Computed values

InGaAsBi (Pmm2) by SCAN (remark: doubtful: it includes the strain energy of another functional's geometry) -> formation energy per atom -0.13 eV/atom
intermetallic PtCuSn2 (Pnnm), biaxially strained by +3% in the (001) plane by PBE -> maximum first-shell bond length around platinum 2.776 angstrom
SiPb (P6_3/mmc) by PBEsol -> atomic volume 25.5 Å^3/atom
ordered CaSiS1.5Te1.5 (C2/m) by rev-vdW-DF2 -> mean bond length between the Ca site and its 6 nearest neighbours 2.972 angstrom
rock-salt LiCl (Fm-3m) by PBEsol (remark: without LO-TO splitting) -> highest Γ-point phonon frequency 206 cm^-1 [measured: LiCl (Fm-3m): highest zone-centre phonon = 201 cm⁻¹ (film, far-infrared transmission)]
zinc-blende InP (F-43m) by PBE+D3(BJ) -> calculated energy band gap 0.56 eV [measured: band gap = 1.35 eV (cubic (-43m))]
LaBiAl2O6 (P-3m1), on the lattice of LaYAl2O6 by revTPSS -> directionally averaged hole effective mass (harmonic mean) 1.893 m0
ordered Ga0.5Al0.5As (Pmc2_1) by LDA -> calculated energy band gap 0.98 eV
NaCl-type SnSb by PET-OMat-S (machine-learned potential) -> incompressibility 48 GPa
Hf2ZrS6 (hafnium zirconium sulfide) (C2/m), biaxially strained by +0.5% in the (001) plane by PBE+D3(BJ) (remark: doubtful) -> average electron effective mass 0.61 m0
ordered Hf0.5Ti0.5N (P-6m2) by rSCAN -> near-Fermi-level density of states (DOS, window half-width ≈ 0.2 eV) 0.270 states/eV per atom, average Fermi velocity 4.108 10⁵ m/s
B2AsSb (P-4m2), biaxially strained by -1% in the (001) plane by r2SCAN -> atomic volume 15.6 Å^3/atom
GaAl5Sb6 (P3m1) by PBE -> theoretical density 4.284 g/cm3, mean nearest-neighbour distance 2.696 angstrom, a 4.406 angstrom, c-axis length 21.56 angstrom, mean bond length between the Sb site and its 4 nearest neighbours 2.697 angstrom
GdCo4P12 (Im-3) by PBE+U -> atomic volume 14.0 Å^3/atom
B20 RuSi by PBEsol (remark: doubtful: the gap is so narrow that the bands may be inverted) -> directionally averaged hole effective mass (harmonic mean) 1.442 m0
RuTiS4 (ruthenium titanium sulfide) (Cmmm), pressure: 2.5 GPa by PBE -> atomic volume 18.3 Å^3/atom